Computed values

Measurements on GeS (orthorhombic layered, Pnma) find an ionisation energy of 5.74 eV (XPS). Calculations on a sheet of orthorhombic GeS (Pnma) (1 layer) with rev-vdW-DF2 yield a VBM depth below vacuum of 5.11 eV.
Calculations on neutral V_As (site 2 of 2) in Pd₂As (P31m, trigonal) (supercell of 27 atoms) with revTPSS yield a D(E) averaged from about 0.4 eV below to about 0.4 eV above EF of 0.423 states/eV per atom.
With DFT-PBEsol, we obtain for a neutral Fe vacancy in CoFe (Pm-3m) (32-atom cell) a mean outward relaxation of the nearest neighbours around the defect of -0.022 Å and a largest host-atom relaxation distance of 0.024 Å.
Calculations on Ba₃SrMn₄O₁₂ (P3̄m1, trigonal) with DFT-PBE (remark: not the ground state) yield a reciprocal of the direction-averaged inverse hole effective mass of 2.373 m_0 and a largest atomic spin magnetic moment of 2.696 μB.
With DFT-PBEsol, we obtain for LaCu₂Si₂(100) surface (I4/mmm, tetragonal) (thickness t = 8.2 Å) a work function φ of 3.93 eV.
Experiment gives AlN (P63mc) an electron affinity of 1.9 eV. Calculations on a (110)-oriented surface of AlN (aluminum nitride) (F4̄3m, cubic) (thickness t = 4.6 Å) with HSE06@PBE yield a CBM depth below vacuum of 3.27 eV.
With optB86b-vdW, we obtain for In_Ge in LaAl₂Ge₂ (P3̄m1, trigonal) (sublattice concentration 1/12) (remark: doubtful: it includes the strain energy of another functional's geometry) a substitutional energy of 0.99 eV.
When MgZn2O3 (alloy, P63mc) is measured, the band gap is 3.99 eV (film, optical transmission). With DFT-PBEsol, we obtain for MgZn₂O₃ (P3m1, trigonal) (+0.75% biaxial epitaxial strain on (0001), i.e. {111} referred to the cubic parent cell) a computed largest eigenvalue gap in the neighborhood of the Fermi level of 1.117 eV and a computed electronic gap between occupied and empty levels of 1.117 eV.